When CaLi2ZrS4 (Pc) is calculated with SevenNet-l3i5 (machine-learned potential) (remark: without LO-TO splitting), the ω_max(Γ) is 359 cm^-1.
When SrZnOsO4 (I4mm) is calculated with MACE-MPA-0 (machine-learned potential) (remark: without LO-TO splitting), the ω_max(Γ) is 820 cm^-1.
When As3Ga5InSb3 (Cm) is calculated with DFT-PBEsol (remark: without LO-TO splitting), the ω_max(Γ) is 252 cm^-1.
When AuLiS2 (Pnnm) is calculated with DFT (LDA) (remark: without LO-TO splitting), the ω_max(Γ) is 334 cm^-1.
We ran DFT (r2SCAN) on ordered Cs0.5Rb0.5H (P4/mmm) (remark: without LO-TO splitting) and found that its ω_max(Γ) is 737 cm^-1.
When ordered InP0.5As0.5 (P-4m2) is calculated with DFT (LDA) (remark: without LO-TO splitting), the ω_max(Γ) is 305 cm^-1.
We ran SevenNet-0 (machine-learned potential) on CeRu2Si2 (I4/mmm) (ε_biax = -1.5% in the (001) plane, all other strains zero) (remark: without LO-TO splitting) and found that its ω_max(Γ) is 362 cm^-1.
We ran DFT-PBEsol on AlAsIn2P2 (Imm2) (remark: without LO-TO splitting) and found that its ω_max(Γ) is 417 cm^-1.
When AgBrClNa (R3m) ((0001) biaxial strain, ε = -0.75%) is calculated with DFT-PBEsol (remark: without LO-TO splitting), the ω_max(Γ) is 171 cm^-1.
We ran PET-MAD-S 1.6+D3(BJ) (machine-learned potential) on ordered Zr0.5Ti0.5O2 (Cmmm) (-1.5% uniaxial deformation along [001]) (remark: without LO-TO splitting) and found that its ω_max(Γ) is 803 cm^-1. Measurements on unstrained Zr0.5Ti0.5O2 (alloy, Pbcn) find a highest zone-centre phonon of 799 cm⁻¹ (Raman spectroscopy).
We ran PBE+D3(BJ) on HfPtSe4 (P2/m) (remark: without LO-TO splitting) and found that its ω_max(Γ) is 224 cm^-1.
When ScAlN2 (P4/mmm) (+1.6% biaxial strain in the (100) plane, other dimensions held) is calculated with DFT-PBEsol (remark: without LO-TO splitting), the ω_max(Γ) is 593 cm^-1.
When BNbC2 (P63mc) is calculated with RPBE (remark: without LO-TO splitting), the ω_max(Γ) is 835 cm^-1.
We ran MACE-MPA-0 (machine-learned potential) on MgO6PbSn2 (R3) (remark: without LO-TO splitting) and found that its ω_max(Γ) is 604 cm^-1.
When scandium sesquioxide (C2/m) is calculated with DFT-PBE (remark: without LO-TO splitting), the ω_max(Γ) is 673 cm^-1. In the lab, Sc2O3 (Ia-3) shows a highest zone-centre phonon of 669 cm⁻¹ (powder, Raman).
When ordered AgAl0.5Ga0.5S2 (I-4) is calculated with PET-OMAD-S+D3(BJ) (machine-learned potential) (remark: without LO-TO splitting), the ω_max(Γ) is 441 cm^-1.
We ran DFT-PBEsol on yttrium platinum bismuth (F-43m) ((111) biaxial strain, ε = -4.5%) (remark: without LO-TO splitting) and found that its ω_max(Γ) is 183 cm^-1.
We ran DFT (r2SCAN) on HfPtSn (F-43m) (on the lattice of TiPtSn) (remark: without LO-TO splitting) and found that its ω_max(Γ) is 197 cm^-1.
We ran PBE+D3(BJ) on MoSSe (P-6m2) ((0001) biaxial strain, ε = -0.8%) (remark: without LO-TO splitting) and found that its ω_max(Γ) is 459 cm^-1. Experiment gives MoSSe (Janus 2H-type monolayer, P3m1) a highest zone-centre phonon of 444 cm⁻¹ (monolayer, 10 K, Raman).
We ran Stillinger-Weber (force field) on ordered Cd0.5Hg0.5Se (P3m1) (remark: without LO-TO splitting) and found that its ω_max(Γ) is 249 cm^-1.
When ordered Hg0.5Zn0.5S (R3m) is calculated with DFT (LDA) (remark: without LO-TO splitting), the ω_max(Γ) is 336 cm^-1.
When MgAlCH (P4/mmm) (+0.75% uniaxial strain along [110]) is calculated with SevenNet-0 (machine-learned potential) (remark: doubtful: it relaxed to a cell whose proportions differ from the given one's by over 8%; without LO-TO splitting), the ω_max(Γ) is 1128 cm^-1.
We ran PBE+D3(BJ) on trigonal tellurium ((0001) biaxial strain, ε = -0.75%) (remark: without LO-TO splitting) and found that its ω_max(Γ) is 126 cm^-1. Experimentally, unstrained Te (P3221) has a highest zone-centre phonon of 141 cm⁻¹ (Raman at room temperature).
We ran rVV10 on MoSeTe (P-6m2) (ε_biax = -4.5% in the (0001) plane, all other strains zero) (remark: without LO-TO splitting) and found that its ω_max(Γ) is 333 cm^-1.